First-principles data

KICl2 in R-3m by an independent-particle absorption spectrum (r2SCAN, shifted to HSE06's gap) -> IPA optical dielectric constant 2.90, calculated offset of the absorption edge above Eg 0.52 eV
Ga2S3 in Imm2 by DFT (r2SCAN) -> magnetic moment per atom 0.00 Bohr magnetons per atom
BaMg2V2O8 in I4_1/acd by DFT (r2SCAN) -> magnetic moment per atom 0.00 Bohr magnetons per atom
K2CuAs in Cmcm by r2SCAN, of the electrons alone, at long wavelengths -> birefringence 0.514
Ba4Hf3PoO12 in I4/m by a calculation of effective masses (r2SCAN on HSE06's structure, without spin-orbit coupling) (remark: or more) -> m*e along the heaviest axis 50 m0
Cs3Bi2Cl9 in P-3m1 by r2SCAN+rVV10 -> magnetic moment per atom 0.00 Bohr magnetons per atom
colquiriite-type LiSrGaF6 by r2SCAN+rVV10 -> magnetic moment per atom 0.00 Bohr magnetons per atom
Sr2Sb2O2Se3 in C2/m by hybrid DFT (HSE06) -> calculated minimum direct energy gap 1.21 eV [lab value: Sr2Sb2O2Se3 (P21/c): optical gap 1.72 eV (at an unstated temperature, by diffuse reflectance, on a powder)]
Ni2BeP2 in P-4m2 by DFT (r2SCAN) -> calculated bandgap energy 0.00 eV
Cs3BeI5 in I4/mcm by r2SCAN+rVV10 -> ρ_calc 4.35 g/cm³, energy relative to the most stable decomposition products 0 meV atom⁻¹, energy of cohesion 2.95 eV atom⁻¹
RuBe2Si in I4/mmm by DFT (r2SCAN) -> enthalpy of formation -0.27 eV atom⁻¹
ZrNI in R-3m by hybrid DFT (HSE06) -> calculated minimum direct energy gap 2.72 eV